orthorhombic magnesium zinc cadmium oxide (Mg2ZnCd2O5) (space group Imm2, orthorhombic) | r²SCAN+rVV10 | formation energy per atom -1.94 eV per atom
orthorhombic GaAgSTe (space group I212121, orthorhombic) | PET-MAD-S 1.6 (machine-learned potential) | formation energy per atom -0.47 eV per atom
orthorhombic Zn4MgSeTe4 (space group Imm2, orthorhombic) | MACE-MPA-0 (machine-learned potential) | minimum optical phonon frequency ω_min at the Γ point (imaginary modes negative) 37.32 cm^-1
2H-ZnSe, [11-20], [1-100] shear strain component = +3.6% | BLYP | calculated smallest direct gap 0.837 eV; vs experiment: unstrained ZnSe (wurtzite, P63mc): band gap = 2.8 eV
FrCsBaSrF6 (space group F-43m) | r²SCAN | average high-frequency dielectric constant 2.202 | polarization-averaged long-wavelength refractive index 1.484 | optical anisotropy Δn (n_e − n_o) 0.000
tetragonal intermetallic MoNiCu2 (space group P4mm, tetragonal) | r²SCAN | phonon contribution to the basal-plane electrical resistivity at 300 K 17.06 uOhm cm | ρ_ph(300 K) along c 31.45 uOhm cm | electron-phonon interaction constant lambda 0.453 | electron mean free path at 300 K 5.330 nm
L21 AlFe2Ta, +1.6% equibiaxial strain in (110) | r²SCAN | E_strain 9.636 meV/atom | mean biaxial stress (tension positive) 7.556 GPa
InGa3Sb4 (space group Pmm2) | PBEsol | bulk modulus B 49 GPa
orthorhombic titanium sulfide (TiS3) (space group Cmcm, orthorhombic), +0.75% equibiaxial strain in (010) | PET-MAD-S 1.6+D3(BJ) (machine-learned potential) (remark: without LO-TO splitting) | maximum zone-center phonon frequency (no LO-TO splitting) 574 cm^-1; vs experiment: unstrained TiS3 (monoclinic, P21/m): highest zone-centre phonon = 556 cm⁻¹ (300 K, Raman spectroscopy)
orthorhombic intermetallic Hf2ZrGa3Al6 (space group Fmmm, orthorhombic), at 6 gigapascals | HSE06 | electronic density of states near the Fermi level (within about 0.4 eV) 0.239 states/eV per atom
Ba2AuAl7 (space group P-4m2) | PBEsol | minimum optical phonon frequency ω_min at the Γ point (imaginary modes negative) 28.90 cm^-1 | ρ_ph(300 K) along c 88.92 uOhm cm | electron-phonon interaction constant lambda 0.434 | electron mean free path at 300 K 6.093 nm
rock-salt CdS (space group Fm-3m), +2% biaxial strain in the (001) plane, other dimensions held | PBEsol | E_strain 8.483 meV/atom | mean biaxial stress (tension positive) 3.460 GPa